Calculated properties

Cd3HgSe2Te2 (Pm), neutral antisite Hg on the Cd sublattice (HgCd) (site 3 of 3), 32-atom cell
functional: PBEsol
computed gap between the highest occupied and lowest unoccupied levels: 0.000 eV

In7Sn5 (Pmm2)
functional: r²SCAN+SOC
heat of formation: 0.10 eV per atom

In2Sn (C2/m), (001) facet, 13.0 Å film
functional: r2SCAN
work function: 4.14 eV

post-perovskite MgGeO3, Si-on-Mg substitution (SiMg), 1 in 6
functional: WC
computed largest spacing between adjacent energy levels near the Fermi level: 1.599 eV
computed gap between the highest occupied and lowest unoccupied levels: 0.710 eV
measured: undoped MgGeO3 (Pbca): optical gap = 5.68 eV (polycrystal, 295 K, diffuse reflectance)

Hf3Se2, neutral Hf vacancy (10-fold site) in a sheet, 20-atom cell, Hf-rich
functional: MACE-MPA-0 (machine-learned potential)
formation energy: 2.47 eV

CuHg2GaTe4 (I-42m)
functional: PBEsol+D3(BJ)
remark: doubtful: it includes the strain energy of another functional's geometry
heat of formation: -0.10 eV per atom

Pt6SiGe (I-42m)
functional: AM05
remark: doubtful: it includes the strain energy of another functional's geometry
excess enthalpy over a mechanical mixture of I4/mcm Pt3Ge and I4/mcm Pt3Si: 3.226 meV atom⁻¹

SrPtPoO6 (P312), (11-20) facet, 10.8 Å film
functional: optB86b-vdW
remark: doubtful: it includes the strain energy of another functional's geometry
specific surface energy: 1.44 J/m^2

Hf4MnRh3 (P4/mmm), (110) facet, 9.1 Å film
functional: HSE06
computed bandgap: 0.00 eV

TiMo3S5Se3 (Cm), As substituting for Se (site 2 of 3), 1 in 6
functional: r²SCAN+rVV10
near-Fermi-level density of states (DOS, window half-width ≈ 0.4 eV): 0.472 states/eV per atom

ScAl2GaO6 (R3), Ge-on-Al substitution (GeAl) (site 2 of 2), 1 in 8
functional: r2SCAN
substitutional energy: 6.21 eV

Hf2TiS4Se2, atomically thin sheet
functional: r2SCAN
conduction band minimum below the vacuum level: 5.49 eV

Cd2SnSiAs4 (I-4), (100) facet, 12.0 Å film
functional: HSE06
specific surface energy: 0.69 J/m^2

MgZn3O4 (Pmc21), N substituting for O (site 1 of 4), 12.5% N
functional: BEEF-vdW
computed gap between the highest occupied and lowest unoccupied levels: 0.000 eV

Sc2Se3 (R-3), Hf substituting for Sc (site 3 of 3), 1 in 16
functional: HISS
computed largest spacing between adjacent energy levels near the Fermi level: 1.306 eV
computed gap between the highest occupied and lowest unoccupied levels: 0.834 eV
largest single-site spin moment (m_max): 0.326 μB
measured: undoped Sc2Se3 (Fddd): band gap = 2.13 eV

TaWS3Se (Cm)
functional: HSE06+D3(BJ)
near-Fermi-level density of states (DOS, window half-width ≈ 0.4 eV): 0.341 states/eV per atom